DFT results

Experiment gives GeTe (R3m) a bulk modulus of 35 GPa (synchrotron powder XRD in a diamond anvil cell).
Q: What does PBE0 give for rhombohedral GeTe?
A: The bulk modulus B is 34 GPa.

Experiment gives Cu2Mg (Fd-3m) a bulk modulus of 89.4 GPa (Voigt average from measured stiffnesses).
Q: What does SCAN give for Cu2Mg Laves phase?
A: The bulk modulus B is 105 GPa.

Task: estimate the r2SCAN result for ZnHf2Sc (I4/mmm).
Answer: bulk modulus B 93 GPa

Q: What does r2SCAN give for Ta6W5Mn (Immm)?
A: The bulk modulus B is 202 GPa.